Computed values

DFT (r2SCAN) run on CsSr2ReO6 (space group P2_1) finished: E_f = -2.48 eV atom⁻¹
DFT (r2SCAN) run on CsLaZn3Te5 (space group R3m) finished: magnetization M = 0.00 μ_B/atom
DFT (r2SCAN) run on BBi3N (space group P2), no spin finished: atomic volume = 26.1 Å³ per atom
DFT-PBE run on LiRhBe8 (space group P-6m2) finished: mass per unit volume = 3.32 g/cm^3, decomposition energy (negative if stable) = 131 meV/atom, energy of cohesion = 3.83 eV atom⁻¹, Fermi-level density of states = 0.21 per eV per atom
HSEsol run on Cs2GaH3 (space group Cmcm) finished: calculated energy gap = 1.51 eV
r²SCAN+U+rVV10 run on CoPtI4 (space group P4_2/mcm) finished: maximum local moment m_max = 2.56 Bohr magnetons, volume magnetization μ0M = 0.00 T, ferromagnetic stabilization energy relative to the lowest competing magnetic order = -2.3 meV per magnetic atom
r²SCAN+rVV10 run on TlMgCl3 (space group Pnma) finished: atomic volume = 24.1 Å³ per atom
r²SCAN+U run on Ba4CrO5 (space group P4/nmm) finished: mass per unit volume = 5.91 g/cm^3, decomposition energy (negative if stable) = 71 meV/atom
DFT (r2SCAN) run on In3AlN4 (space group P21) finished: E_f = -0.46 eV atom⁻¹
r²SCAN+U run on Mg4Co2TiO8 (space group I4/mmm) finished: atomic volume = 10.1 Å³ per atom
r²SCAN+U+rVV10 run on K2NiBrCl4 (space group P4/mmm) finished: maximum local moment m_max = 1.02 Bohr magnetons, volume magnetization μ0M = 0.00 T, ferromagnetic stabilization energy relative to the lowest competing magnetic order = -58 meV per magnetic atom
r²SCAN+rVV10 run on TiSiAs (space group Pnma) finished: mass per unit volume = 5.32 g/cm^3, decomposition energy (negative if stable) = 69 meV/atom, energy of cohesion = 4.92 eV atom⁻¹, Fermi-level density of states = 0.49 per eV per atom
DFT (r2SCAN) run on YGaAl (space group P-6m2) finished: magnetization M = 0.00 μ_B/atom
r²SCAN+U run on CrV(BO3)2 (space group R-3) finished: mass per unit volume = 4.14 g/cm^3, decomposition energy (negative if stable) = -2 meV/atom
optB86b-vdW run on Rb2PdS3 (space group C2/c) finished: atomic volume = 27.6 Å³ per atom
HSEsol run on Rb2Hg2PdCl8 (space group C2/m) finished: E_f = -1.20 eV atom⁻¹
DFT (r2SCAN) run on Pt2ZnAl (space group P4/mmm) finished: atomic volume = 14.3 Å³ per atom
DFT (r2SCAN) run on KCuFeSe2 (space group I-4m2) finished: atomic volume = 22.3 Å³ per atom
DFT (r2SCAN) run on LiPr2RuO6 (space group P21/c) (remark: 4f moments left out) finished: magnetization M = 0.00 μ_B/atom
DFT (r2SCAN) run on BeWN2 (space group P6_3mc) finished: E_f = -0.91 eV atom⁻¹
DFT (r2SCAN) run on MnFe2B4 (space group Immm) finished: maximum local moment m_max = 2.41 Bohr magnetons, volume magnetization μ0M = 0.00 T, magnitude of the spin polarization at the Fermi level = 0.0 %, ferromagnetic stabilization energy relative to the lowest competing magnetic order = -34 meV per magnetic atom
DFT-PBE run on CsCl-type CsF (space group Pm-3m) finished: atomic volume = 25.4 Å³ per atom; vs observed: CsF (Fm-3m): volume 27.11 Å³/atom (diffraction)
DFT (r2SCAN) run on CaZrBi (space group P4/nmm) finished: magnetization M = 0.00 μ_B/atom
hybrid DFT (HSE06) run on LaLuO3 (space group P2_1/m) finished: magnetization M = 0.00 μ_B/atom
hybrid DFT (HSE06) run on calcite-type ScBO3 finished: atomic volume = 10.0 Å³ per atom; vs observed: volume 9.93 Å³/atom (diffraction)
HSEsol run on Na2TiN2 (space group Ibam) finished: calculated energy gap = 2.88 eV
DFT-PBE run on SmRu2Ge2 (space group I4/mmm) (remark: 4f moments left out) finished: magnetization M = 0.00 μ_B/atom
DFT-PBE run on SrMnSi (space group P4/nmm) finished: magnetization M = 0.00 μ_B/atom
r²SCAN+rVV10 run on Sm3Mg2N5S2 (space group P4mm) (remark: 4f moments left out) finished: magnetization M = 0.00 μ_B/atom
DFT (r2SCAN) run on gamma-CsPbI3 finished: ε∞ (r2SCAN) = 4.96
DFT (r2SCAN) run on CsNaSn2 (space group I4_1/acd) finished: magnetization M = 0.00 μ_B/atom
r²SCAN+rVV10 run on Ag5Au3Hg4P8 (space group P2/m) finished: calculated energy gap = 0.22 eV